{"compound": "monoclinic Al4B2N4AsP", "space_group": "Cm", "method": "SCAN", "calculated energy band gap [eV]": 0.92}
{"compound": "monoclinic Nb6W", "space_group": "C2/m", "method": "optB86b-vdW", "calculated energy band gap [eV]": 0.00}
{"compound": "monoclinic CsTlHgS2", "space_group": "P2/c", "method": "DFT-PBEsol", "calculated energy band gap [eV]": 1.35}
{"compound": "rhombohedral PbSn", "space_group": "R-3m", "system": "uniaxially strained by -3% along [1-100]", "method": "SOGGA", "calculated energy band gap [eV]": 0.00}
{"compound": "hexagonal niobium(II) sulfide", "space_group": "P-6m2", "system": "(10-10) in-plane biaxial strain of -1%", "method": "MS-B86bl", "calculated energy band gap [eV]": 0.00}
{"compound": "tetragonal dialuminum tritelluride", "space_group": "I4_1md", "observed": "Al2Te3 (hexagonal, P63mc): band gap = 2.3 eV", "method": "hybrid DFT (HSE06)", "calculated energy band gap [eV]": 2.45}
{"compound": "rhombohedral Ag5In", "space_group": "R32", "method": "r2SCAN+SOC", "calculated energy band gap [eV]": 0.00}
{"compound": "trigonal ScTi2N3", "space_group": "P-3m1", "method": "hybrid DFT (HSE06)", "calculated energy band gap [eV]": 0.00}
{"compound": "thiogallate-type cadmium aluminum selenide", "observed": "optical gap = 2.95 eV (assuming a direct transition, at room temperature, by optical transmittance and reflectance, on a single crystal)", "method": "DFT (r2SCAN)", "calculated energy band gap [eV]": 2.65}
{"compound": "SrCaPtAu", "space_group": "F-43m", "method": "HISS+SOC", "calculated energy band gap [eV]": 0.00}
{"compound": "monoclinic Be2ZnCdS4", "space_group": "Pm", "system": "at the lattice parameters of Be2ZnCdSe4", "method": "sX-LDA", "calculated energy band gap [eV]": 2.61}
{"compound": "rhombohedral H3OI", "space_group": "R3m", "method": "HSE06+D3", "calculated energy band gap [eV]": 4.96}